DFT results

formula  symmetry  case  theory  remark  result  measured
ZrNb3C3  R3m  (11-20) surface, 7.9 Å film  r2SCAN meta-GGA  -  DOS near E_F (about ±0.2 eV) 0.642 states/eV per atom  -
MgZnO2  No. 122  lithium substituting for zinc, under +0.75% of biaxial strain in the (001) plane, 25% Li  DFT-LDA  doubtful: the moment doesn't fit the electron count, so bands are partly filled on this k-mesh  total magnetization of the cell 0.729 μ_B; largest local magnetic moment (spin contribution) 0.101 μ_B  -
Co3Zn  No. 187  (11-20) facet, 7.5 Å film  PET-OMat-S (machine-learned potential)  -  γ_surf 1.98 J/m^2  -
Cd7HgS6Se2  No. 156  bismuth substituting for selenium (next to 4 Cd), 1 in 6  r²SCAN+D3(BJ)-ATM  doubtful: the moment doesn't fit the electron count, so bands are partly filled on this k-mesh  total magnetization of the cell 0.755 μ_B; largest local magnetic moment (spin contribution) 0.231 μ_B  -
Ba2Ag  No. 62  -  PET-MAD-S 1.6 (machine-learned potential)  -  average volume per atom 46.7 Å3/atom  -
CoAg2Al2  No. 107  indium substituting for aluminum (12-fold site), 1 in 10  HSE06 hybrid DFT  -  DOS near E_F (about ±0.4 eV) 0.229 states/eV per atom; spin polarization ratio near the Fermi energy -19.13 %; total magnetization of the cell 7.687 μ_B; largest local magnetic moment (spin contribution) 1.686 μ_B  -
Li6Nb2PO6  P1  close pair  HISS  -  calculated gap between the highest occupied and lowest unoccupied levels 1.969 eV  -
Mg3ZnIn  No. 12  (110) facet, 8.1 Å film  HSE06 hybrid DFT  doubtful: it includes the strain energy of another functional's geometry  γ_surf 0.72 J/m^2  -
Zr6NbRh5  No. 71  (001) facet, 6.9 Å film  HISS  doubtful: it includes the strain energy of another functional's geometry  γ_surf 1.72 J/m^2  -
LaRu2Zn2C  No. 123  nitrogen substituting for carbon, 1 in 4  GGA-PBEsol  -  DOS near E_F (about ±0.4 eV) 0.473 states/eV per atom  -
Co2Al5  No. 194  iridium substituting for cobalt (12-fold site), 1 in 8  HSE06 hybrid DFT  -  DOS near E_F (about ±0.4 eV) 0.145 states/eV per atom  -
CoPO4  No. 62  -  PBEsol+SOC  not the ground state  largest local magnetic moment (spin contribution) 2.926 μ_B; maximum magnitude of the site-projected orbital moment 0.134 μ_B  ordered moment = 3.1 μB (for Co, neutron powder diffraction)